Computed values

- C₁₄H₁₄N₄O₄ in P1̄, (001) biaxial strain, ε = +1.5%: rVV10 volume 9.3 Å³/atom [observed: unstrained C14H14N4O4 (P-1): volume = 9.93 Å³/atom (298 K, diffraction)]
- Mo₅W₄Nb in P4/mmm: r²SCAN volume 15.9 Å³/atom
- LiBGeS₄ in I4̄, ordered I4̄ structure with 100% unlike-atom pairs: r²SCAN volume 19.1 Å³/atom
- CH2Br2 in C2/c: HSE06+D3 volume 19.9 Å³/atom
- PbGaZn₄Ag₂Ba₂ in C2, uniaxially strained by -2.4% along [010]: SOGGA volume 22.6 Å³/atom
- Ru₂NpSi₂ in I4/mmm: r²SCAN volume 16.8 Å³/atom [observed: volume = 16.33 Å³/atom (diffraction)]
- Mo₅Nb₄Ti in P4/mmm: DFT-LDA volume 15.9 Å³/atom
- PtSn₂Te₆ in P3̄m1, (101̄0) biaxial strain, ε = -1.2%: r2SCAN+rVV10 volume 29.3 Å³/atom
- Mg₈S₃Se₄Te in P4/mmm: PET-OMat-S (machine-learned potential) volume 20.6 Å³/atom
- WRuIr2O8 in Cmm2: r²SCAN volume 10.9 Å³/atom
- NiCaF₆ in R3̄: HSE volume 13.6 Å³/atom
- Ba2Cu2BiSb in P-4m2: SevenNet-0 (machine-learned potential) volume 30.8 Å³/atom
- Ir₂Ti₄Si₃Ge in Immm: r²SCAN volume 14.8 Å³/atom
- Mo₅MgTe₈ in F4̄3m: GGA-PBEsol volume 26.0 Å³/atom
- HgCdSSe in P3m1: PET-OMat-S (machine-learned potential) volume 28.5 Å³/atom
- Ca₂N₂S in C2/c, at p = 2 GPa: r²SCAN volume 16.9 Å³/atom
- W₃Se₂Te₄ in P6̄m2: vdW-DF3-opt2 volume 24.6 Å³/atom
- Zn₂Hg₄MgTe₇ in Imm2: r²SCAN volume 33.2 Å³/atom
- Sn₂HgMgAs₄ in I4̄: GAM volume 30.4 Å³/atom
- CoZr₂Si₃ in P6₃/mmc: r²SCAN volume 14.4 Å³/atom
- MnC₂N₂S₂ in C2/m, all spins aligned parallel: rev-vdW-DF2 volume 17.4 Å³/atom [observed: MnC2N2S2 (C2/m): volume = 18.02 Å³/atom (2 K, diffraction)]
- Pb₂SnTeO₄Br₂ in Amm2, (100) biaxial strain, ε = +1.2%: GGA-PBEsol volume 20.0 Å³/atom
- GaCuTeS in Cc, (001) biaxial strain, ε = -1%: HSE volume 22.7 Å³/atom
- Hg₄MgSeTe₄ in Imm2: r²SCAN volume 33.6 Å³/atom
- Pb2Cd3SnSe6 in P3m1: LAK volume 27.5 Å³/atom
- InYSe2 in C2/c: r²SCAN volume 26.3 Å³/atom
- Hg₄Cd₂S₃Se₃ in Cm, (100) biaxial strain, ε = -1.6%: N12 volume 27.0 Å³/atom
- CuCa₂LiO₄ in P4/mmm: vdW-DF2 volume 12.5 Å³/atom
- InPt₂Ti₂ in P4/mbm: PET-OMat-S (machine-learned potential) volume 17.4 Å³/atom
- In₃MgFe in Pm3̄m: GGA-PBEsol (remark: not the ground state; doubtful) volume 23.7 Å³/atom
- Zr₅BSn₃ in P6₃/mcm, uniaxially strained by -0.5% along [11̄00]: GGA-PBEsol volume 19.8 Å³/atom
- AlScBa₃O₆ in Cmcm: HSE volume 15.6 Å³/atom